First-principles data

According to LDA (VWN), tetragonal CoNi [P4/mmm] (3 + 3 superlattice) has an electronic DOS in a window of about ±0.4 eV centered on the Fermi energy of 1.310 states/eV per atom, a DOS spin polarization near E_F of -52.69 % and a maximum local spin moment of 1.636 μB. When CoNi (alloy, Fm-3m) is measured, the ordered moment is 1.8 μB (for Co, neutron diffuse scattering).

At the r2SCAN level, Y6ZnCdN2 [P4/mmm] (1 + 1 superlattice) shows an electronic DOS in a window of about ±0.4 eV centered on the Fermi energy of 0.873 states/eV per atom.

At the SCAN+rVV10 level, hexagonal GdNiGe [P6₃/mmc] shows an electronic DOS in a window of about ±0.4 eV centered on the Fermi energy of 0.724 states/eV per atom, a DOS spin polarization near E_F of -4.99 % and a maximum local spin moment of 6.921 μB.

According to HSE06, monoclinic La₂Ni₂SnSiN₂ [P2₁/m] (2 + 2 superlattice) has an electronic DOS in a window of about ±0.4 eV centered on the Fermi energy of 0.308 states/eV per atom.

At the r2SCAN level, orthorhombic ordered Hf₀.₅Zr₀.₅Ge [Pmc2₁] (2 + 2 superlattice) shows an electronic DOS in a window of about ±0.4 eV centered on the Fermi energy of 0.281 states/eV per atom.

According to r2SCAN, hexagonal Ti₂SnP [P6₃/mmc] has an electronic DOS in a window of about ±0.4 eV centered on the Fermi energy of 0.709 states/eV per atom.

At the r2SCAN+SOC level, rhombohedral Ba₃PtAu₈ [R-3m] shows an electronic DOS in a window of about ±0.4 eV centered on the Fermi energy of 0.448 states/eV per atom.

At the PBEsol+SOC level, UOTe [P4/nmm] (remark: doubtful) shows an electronic DOS in a window of about ±0.4 eV centered on the Fermi energy of 1.559 states/eV per atom.

At the PBEsol level, rhombohedral Cu₃Ni₃Li₂ [R-3m] (1 + 1 superlattice) shows an electronic DOS in a window of about ±0.4 eV centered on the Fermi energy of 0.829 states/eV per atom.

At the HSE06 level, AlB2-type tantalum diboride shows an electronic DOS in a window of about ±0.4 eV centered on the Fermi energy of 0.291 states/eV per atom, a Voigt–Reuss–Hill shear modulus of 216.5 GPa, a Young's modulus (Voigt–Reuss–Hill average) of 531.2 GPa, an elastic stiffness constant C11 of 647.1 GPa, an elastic stiffness constant C12 of 149.0 GPa and an elastic stiffness constant C13 of 211.0 GPa. Experiment gives it a shear modulus of 228 GPa (powder) and a Young's modulus of 550 GPa.

According to PBEsol, cubic HfPtCo₄ [F-43m] (remark: doubtful) has an electronic DOS in a window of about ±0.4 eV centered on the Fermi energy of 1.311 states/eV per atom.

At the PBEsol level, rhombohedral Y₅B [R-3m] shows an electronic DOS in a window of about ±0.4 eV centered on the Fermi energy of 1.390 states/eV per atom.

According to AM05, orthorhombic ordered YSi₁.₅Ge₁.₅ [Amm2] (1 + 1 superlattice) has an electronic DOS in a window of about ±0.4 eV centered on the Fermi energy of 0.336 states/eV per atom.

At the HSEsol+SOC level, VPd2 [Immm] shows an electronic DOS in a window of about ±0.4 eV centered on the Fermi energy of 0.586 states/eV per atom.

At the SCAN level, hexagonal Cr₃Ge [P6₃/mmc] shows an electronic DOS in a window of about ±0.4 eV centered on the Fermi energy of 0.879 states/eV per atom.

According to SOGGA, orthorhombic La₂Pd₂Cu [Cmmm] has an electronic DOS in a window of about ±0.4 eV centered on the Fermi energy of 0.715 states/eV per atom.

At the PBEsol level, monoclinic Ga₄AsPSb₂ [C2/m] (1 + 1 superlattice) shows an electronic DOS in a window of about ±0.4 eV centered on the Fermi energy of 0.434 states/eV per atom.

According to LDA, Zr2Si [P4/nmm] has an electronic DOS in a window of about ±0.4 eV centered on the Fermi energy of 0.657 states/eV per atom.

According to LDA, tetragonal LiPdAu [P-4m2] (2 + 2 superlattice) has an electronic DOS in a window of about ±0.4 eV centered on the Fermi energy of 0.420 states/eV per atom.

According to WC, orthorhombic NbMoAs₂ [Imm2] (1 + 1 superlattice) has an electronic DOS in a window of about ±0.4 eV centered on the Fermi energy of 0.461 states/eV per atom.

At the r2SCAN+rVV10 level, rhombohedral tungsten disulfide [R-3m] shows an electronic DOS in a window of about ±0.4 eV centered on the Fermi energy of 0.387 states/eV per atom.

At the PBEsol level, Ti2Nb2MoCo3 [P4mm] (2 + 2 superlattice) shows an electronic DOS in a window of about ±0.4 eV centered on the Fermi energy of 1.057 states/eV per atom, a DOS spin polarization near E_F of 5.70 % and a maximum local spin moment of 0.994 μB.

At the HSE06 level, TaMoS3Se [Pmc21] shows an electronic DOS in a window of about ±0.4 eV centered on the Fermi energy of 0.280 states/eV per atom.

According to TM, tetragonal americium oxychloride [P4/nmm] (remark: doubtful) has an electronic DOS in a window of about ±0.4 eV centered on the Fermi energy of 1.308 states/eV per atom and a DOS spin polarization near E_F of 100 %.

According to rev-vdW-DF2, rhombohedral niobium diselenide [R3m] has an electronic DOS in a window of about ±0.4 eV centered on the Fermi energy of 0.619 states/eV per atom.

At the HSE06 level, monoclinic Zr₈TeSe₂S [P2/m] (2 + 2 superlattice) shows an electronic DOS in a window of about ±0.4 eV centered on the Fermi energy of 0.383 states/eV per atom.

At the r2SCAN level, orthorhombic Fe₂Pd₃Au [Cmmm] shows an electronic DOS in a window of about ±0.4 eV centered on the Fermi energy of 0.618 states/eV per atom, a DOS spin polarization near E_F of -58.24 % and a maximum local spin moment of 3.311 μB.

At the PBEsol level, tetragonal Ta₂WFe [P4/mmm] shows an electronic DOS in a window of about ±0.4 eV centered on the Fermi energy of 0.725 states/eV per atom, a DOS spin polarization near E_F of 19.38 %, a maximum local spin moment of 0.948 μB, a K_u of 2.504 MJ/m³, an atomic orbital magnetic moment (most magnetic element) of 0.071 μB and a Voigt–Reuss–Hill shear modulus of 82.54 GPa.

At the PBEsol level, ZrTaSiGe3 [Pmm2] (1 + 1 superlattice) shows an electronic DOS in a window of about ±0.4 eV centered on the Fermi energy of 0.539 states/eV per atom.

At the rMS-RPBEl level, rhombohedral Zr₂Mn₂Zn₆CuHg [R3m] (1 + 1 superlattice) shows an electronic DOS in a window of about ±0.4 eV centered on the Fermi energy of 0.534 states/eV per atom, a DOS spin polarization near E_F of -73.90 % and a maximum local spin moment of 3.141 μB.

At the vdW-DF-cx level, orthorhombic NbRuO₄ [Cmmm] (1 + 1 superlattice) shows an electronic DOS in a window of about ±0.4 eV centered on the Fermi energy of 0.711 states/eV per atom.

At the r2SCAN level, Li2LaYCu4P4 [P-3m1] (2 + 2 superlattice) shows an electronic DOS in a window of about ±0.4 eV centered on the Fermi energy of 0.078 states/eV per atom.